First-principles data

compound, space group, expt., method, result
Cs2TlAuBr6, Fm-3m, -, GGA-PBE, density 5.217 g cm⁻³; average nearest-neighbour interatomic distance 3.000 Å; unit cell dimension a 11.34 Å; Au-site bond length averaged over the 6 nearest neighbours 2.717 Å
AlGaNSb, No. 156, -, GGA-PBE, density 5.084 g cm⁻³; average nearest-neighbour interatomic distance 2.123 Å; unit cell dimension a 3.176 Å; c lattice constant 8.694 Å; Sb-site bond length averaged over the 4 nearest neighbours 3.064 Å
AuCrO₂, No. 12, -, LDA, density 10.48 g cm⁻³; average nearest-neighbour interatomic distance 1.982 Å; unit cell dimension a 4.898 Å; b 2.937 Å; c lattice constant 6.372 Å; lattice parameter β (conventional cell) 103.8 degrees
GaNaSeTe, No. 160, -, PBE+D3(BJ), density 4.571 g cm⁻³; average nearest-neighbour interatomic distance 2.748 Å; unit cell dimension a 3.658 Å; c lattice constant 28.15 Å; Na-site bond length averaged over the 4 nearest neighbours 3.073 Å
B2 AgCd, -, "a = 3.33 Å (β', B2, phase below 210 °C)", GGA-PBEsol, density 10.12 g cm⁻³; average nearest-neighbour interatomic distance 2.864 Å; unit cell dimension a 3.307 Å; Cd-site bond length averaged over the 8 nearest neighbours 2.864 Å
CoFe₂Pt₂, No. 107, -, GGA-PBEsol, density 14.64 g cm⁻³; average nearest-neighbour interatomic distance 2.484 Å; unit cell dimension a 2.763 Å; c lattice constant 16.67 Å; Pt-site bond length averaged over the 12 nearest neighbours 2.731 Å
SC16 AlAs, -, AlAs (phase not stated): density 3760 kg/m³ (4 K), GGA-PBEsol, density 4.038 g cm⁻³; average nearest-neighbour interatomic distance 2.428 Å; unit cell dimension a 6.947 Å; As-site bond length averaged over the 4 nearest neighbours 2.485 Å
CrK₂O₄, No. 63, "CrK2O4 (Pnma): density 2730 kg/m³, or 2.73 g/cm³ (298 K)", GGA-PBEsol, density 2.610 g cm⁻³; average nearest-neighbour interatomic distance 1.944 Å; unit cell dimension a 6.146 Å; b 10.09 Å; c lattice constant 7.968 Å; average K-site bond length (first coordination sphere) 2.693 Å
FePC, R-3m, -, rev-vdW-DF2, density 4.488 g cm⁻³; average nearest-neighbour interatomic distance 1.985 Å; unit cell dimension a 2.543 Å; c lattice constant 39.17 Å; Fe-site bond length averaged over the 15 nearest neighbours 2.848 Å
PtSe₄Sn, No. 164, -, PBE+D3(BJ), density 7.735 g cm⁻³; average nearest-neighbour interatomic distance 2.631 Å; unit cell dimension a 3.812 Å; c lattice constant 10.74 Å; Se-site bond length averaged over the 3 nearest neighbours 2.631 Å
As₃In₄N, No. 215, -, GGA-PBE, density 5.650 g cm⁻³; average nearest-neighbour interatomic distance 2.424 Å; unit cell dimension a 5.898 Å; N-site bond length averaged over the 4 nearest neighbours 2.285 Å
Zr2N2S, P63/mmc, "a = 3.611, c = 12.818 Å (diffraction)", GGA-PBEsol, density 5.655 g cm⁻³; unit cell dimension a 3.596 Å